Simulation summary

ordered GaTe0.25S0.25Se0.5 (P3m1, #156)
functional: r2SCAN+D3(BJ)
heat of formation: -0.61 eV/atom

zinc-blende GaBi (F-43m)
functional: PET-OMAD-S (machine-learned potential)
heat of formation: 0.06 eV/atom

RuTe2 (Pa-3)
functional: DFT (PBE)
remark: doubtful
heat of formation: -0.31 eV/atom
lab value: formation enthalpy -121.1 kJ/mol, or -0.4184 eV/atom (powder, 298.15 K, Knudsen effusion mass spectrometry at 860-1030 K)

cubic lanthana
functional: AM05
remark: doubtful: it includes the strain energy of another functional's geometry
heat of formation: -3.48 eV/atom
lab value: La2O3 (hexagonal, P-3m1): formation enthalpy -428.6 kcal/mol (298 K)

Si5Ge4Sn (Imm2)
functional: DFT (LDA)
heat of formation: 0.06 eV/atom

Sr2TiSnO6 (P4/mmm)
functional: DFT (PBE)
heat of formation: -2.66 eV/atom

TiGeO4 (Cmmm, #65)
functional: revPBE
remark: doubtful: it includes the strain energy of another functional's geometry
heat of formation: -2.10 eV/atom

ordered In0.5Ga0.5AlO3 (R3, #146)
functional: optB88-vdW
remark: doubtful: it includes the strain energy of another functional's geometry
heat of formation: -2.56 eV/atom